iron orthosilicate olivine by r2SCANh => elastic stiffness constant C33 277 GPa, elastic stiffness constant C44 47.7 GPa, elastic stiffness constant C66 25.3 GPa
chalcopyrite cadmium tin arsenide in I-42d by optB86b-vdW => elastic stiffness constant C33 68.9 GPa, elastic stiffness constant C44 31.0 GPa, elastic stiffness constant C66 30.5 GPa
barium manganese fluoride in Cmc2_1 by HSE06 => elastic stiffness constant C33 73.9 GPa, elastic stiffness constant C44 19.5 GPa, elastic stiffness constant C66 21.3 GPa
calcium hydroxide in P-3m1 by vdW-DF2 => elastic stiffness constant C33 36.8 GPa, elastic stiffness constant C44 10.9 GPa, elastic stiffness constant C66 34.7 GPa; vs experimental value: C33 32.6 GPa (portlandite), C44 12 GPa (portlandite, single crystal, Brillouin spectroscopy), C66 36.3 GPa (single crystal, Brillouin scattering)
B2 ruthenium aluminide in Pm-3m by vdW-DF2 => elastic stiffness constant C33 275 GPa, elastic stiffness constant C44 98.2 GPa, elastic stiffness constant C66 98.2 GPa
D03 GaFe3 by vdW-DF3-opt2 => elastic stiffness constant C33 209 GPa, elastic stiffness constant C44 141 GPa, elastic stiffness constant C66 141 GPa
rock-salt zirconium nitride by PBE+D3 => elastic stiffness constant C33 578 GPa, elastic stiffness constant C44 120 GPa, elastic stiffness constant C66 120 GPa; vs experimental value: C44 138 GPa (295 K, neutron scattering)
tetragonal molybdenum disilicide by r2SCAN => elastic stiffness constant C33 541 GPa, elastic stiffness constant C44 213 GPa, elastic stiffness constant C66 204 GPa; vs experimental value: C33 514.5 GPa, C44 207 GPa (C11b, single crystal, 0 K values), C66 193.6 GPa
GdCOB in Cm by r2SCAN+rVV10 => elastic stiffness constant C33 170 GPa, elastic stiffness constant C44 27.1 GPa, elastic stiffness constant C66 53.0 GPa
NaCl-type ytterbium arsenide by LDA => elastic stiffness constant C33 185 GPa, elastic stiffness constant C44 19.3 GPa, elastic stiffness constant C66 19.3 GPa; vs experimental value: C44 47 GPa (NaCl structure, single crystal, Brillouin scattering)
c-boron nitride by AM05 => elastic stiffness constant C33 793 GPa, elastic stiffness constant C44 458 GPa, elastic stiffness constant C66 458 GPa; vs experimental value: C44 480 GPa (cubic)
tetragonal Pb2CsBr5 by PBE+D3 => elastic stiffness constant C33 16.5 GPa, elastic stiffness constant C44 9.4 GPa, elastic stiffness constant C66 16.5 GPa
A15 Mo3Si in Pm-3n by r2SCAN+D3 => elastic stiffness constant C33 518 GPa, elastic stiffness constant C44 125 GPa, elastic stiffness constant C66 125 GPa; vs experimental value: C44 130 GPa (single crystal, nanoindentation)
β-iron monoboride in Pnma by HSE06 => elastic stiffness constant C33 313 GPa, elastic stiffness constant C44 133 GPa, elastic stiffness constant C66 142 GPa
neodymium scandate in Pnma by LAK => elastic stiffness constant C33 291 GPa, elastic stiffness constant C44 90.6 GPa, elastic stiffness constant C66 105 GPa
1T-titanium diselenide by optB88-vdW => elastic stiffness constant C33 39.1 GPa, elastic stiffness constant C44 13.6 GPa, elastic stiffness constant C66 42.1 GPa; vs experimental value: C33 39 GPa, C44 14.3 GPa, C66 39 GPa (trigonal, single crystal, inelastic neutron scattering)